First-principles data

BeO (beryllium oxide) (Pm-3n), P = 5 GPa by PBEsol -> computed band-gap energy 5.3 eV [experiment: BeO (wurtzite, P63mc) at ambient pressure: band gap = 10.6 eV]
CaSc2Ni3 (P4/mmm) by r2SCAN+rVV10 -> electronic DOS in a window of about ±0.2 eV centered on the Fermi energy 0.655 states/eV per atom
Be₆S₅O (P31m), biaxially strained by +1.6% in the (0001) plane by mBEEF -> strain-induced change in total energy 5.205 meV/atom, direction-averaged in-plane stress σip (positive for tension) 4.085 GPa
MnCo3Ga2 (P2/m) by PBEsol+SOC -> electronic DOS in a window of about ±0.4 eV centered on the Fermi energy 0.696 states/eV per atom, maximum site-projected spin moment 2.988 Bohr magnetons, largest absolute orbital contribution to an atom's magnetic moment 0.019 Bohr magnetons
intermetallic LaCuAl₃ (I4mm), using the LaAuAl₃ cell parameters by r2SCAN -> ρ(300 K) 17 μΩ-cm
ZnLi₂Br₃Cl (Cm) by PBEsol -> bulk modulus K 15 GPa
MgY3S (Pm-3m) by LDA (remark: without LO-TO splitting) -> highest Γ-point phonon frequency 418 cm⁻¹
Al3NPAs (Imm2), at 7.5 GPa by PET-MAD-S 1.6 (machine-learned potential) -> lattice thermal conductivity at 300 K, averaged over x, y and z 36.30 W/m·K, κl,avg (300 K, no isotope scattering) 36.30 W/m·K
HgAg₂GeSe₂Te₂ (Fmm2) by PET-OMAD-S (machine-learned potential) -> G_VRH 11.39 GPa, aggregate Young's modulus Y (VRH) 31.65 GPa, Poisson's ratio (Voigt–Reuss–Hill average) 0.389, vL (polycrystal) 3.093 km s⁻¹, polycrystalline transverse sound velocity 1.318 km s⁻¹, Debye characteristic temperature from elastic data 145.1 K
Nb2Ni3RhAl6 (I4mm), at 5 GPa by PBEsol (remark: without LO-TO splitting) -> highest Γ-point phonon frequency 380 cm⁻¹
CaMg2H6 (P4/mmm) by HSE06 -> crystal density 1.482 g/cm³, average nearest-neighbor distance 1.955 angstrom, cell length a 3.691 angstrom, cell length c 7.794 angstrom, Ca-site bond length averaged over the 12 nearest neighbours 2.487 angstrom
CdBi₂PbO₆ (cadmium bismuth lead oxide) (R3) by r2SCAN -> direction-averaged hole mass mh (harmonic mean) 2.818 mₑ
In₅Ga₂As₂Sb₅ (R3m) by r2SCAN -> computed band-gap energy 0.0 eV
Cu₂B₂S₃Se (C2), biaxially strained by +2% in the (001) plane by PBEsol (remark: without LO-TO splitting) -> highest Γ-point phonon frequency 623 cm⁻¹
Ni3N (P6322), +2.4% biaxial strain in the (10-10) plane by PBEsol -> electronic DOS in a window of about ±0.2 eV centered on the Fermi energy 0.613 states/eV per atom, strain-induced change in total energy 10.28 meV/atom, direction-averaged in-plane stress σip (positive for tension) 7.018 GPa
VTi₃CN (Imm2) by MACE-MPA-0 (machine-learned potential) -> frequency of the lowest Γ-point optical mode (negative values denote imaginary frequencies) 107.3 cm⁻¹
Zr₂VB₄ (zirconium vanadium boride) (Immm), biaxially strained by +1.2% in the (001) plane by PBEsol (remark: without LO-TO splitting) -> highest Γ-point phonon frequency 887 cm⁻¹
Cu₃AgCl₄ (copper silver chloride) (I-42m) by PBEsol -> volume per atom 20 Å3/atom
PtSSe (P3m1), P = 6 GPa by LDA -> volume per atom 17 Å3/atom
InScAl₃N₅ (indium scandium aluminum nitride) (R3m) by HSE12 -> computed band-gap energy 3.2 eV
MoTiSiGe3 (C2) by r2SCAN -> cell length a 4.840 angstrom, lattice parameter b 8.612 angstrom, cell length c 4.958 angstrom, crystal density 7.174 g/cm³, average nearest-neighbor distance 2.562 angstrom, average bond length from Mo to its 14 closest atoms 2.899 angstrom
Sb₃GaP₄ (Pm) by SevenNet-0 (machine-learned potential) (remark: without LO-TO splitting) -> highest Γ-point phonon frequency 326 cm⁻¹
MgCdO2 (I-42d) by PBEsol -> frequency of the lowest Γ-point optical mode (negative values denote imaginary frequencies) 96.31 cm⁻¹
Mg2Si (Fm-3m), +3% biaxial strain in the (110) plane, other dimensions held by r2SCAN -> average nearest-neighbor distance 2.770 angstrom, smallest first-neighbour distance of magnesium 2.770 angstrom, longest Mg bond length in the first coordination shell 2.820 angstrom